| Compound | Space group | Case | Functional | Remark | Result | measured |
|---|---|---|---|---|---|---|
| gold | Im-3m | - | PBEsol | - | DOS within ~0.2 eV of EF 0.281 states/eV per atom; average Fermi velocity 14.07 10⁵ m/s; elastic stiffness coefficient c11 168.7 GPa; elastic stiffness coefficient c12 178.7 GPa; elastic stiffness coefficient c44 72.82 GPa | - |
| cubic perovskite LaNiO3 | - | pressurized to 3 GPa | PBEsol | doubtful | DOS within ~0.2 eV of EF 0.265 states/eV per atom | - |
| Ni4FeRu3 | R-3m | pressurized to 7.5 GPa | PBEsol | - | DOS within ~0.2 eV of EF 1.440 states/eV per atom; spin polarisation in the vicinity of the Fermi level -13.36 %; maximum spin magnetic moment on a single atom 2.437 Bohr magnetons | - |
| omega-phase titanium | - | - | PBEsol | - | DOS within ~0.2 eV of EF 0.962 states/eV per atom; average Fermi velocity 2.294 10⁵ m/s; Hill shear modulus 63.51 GPa; isotropic Young's modulus in the Voigt–Reuss–Hill (VRH) scheme 161.9 GPa; energy relative to hcp -13.55 meV atom⁻¹; VRH Poisson's ratio 0.275 | shear modulus = 60 GPa (polycrystal, resonant ultrasound), Young's modulus = 152 GPa (polycrystal, resonant ultrasound); Ti (P63/mmc): Poisson's ratio = 0.32 (polycrystal, 295 K) |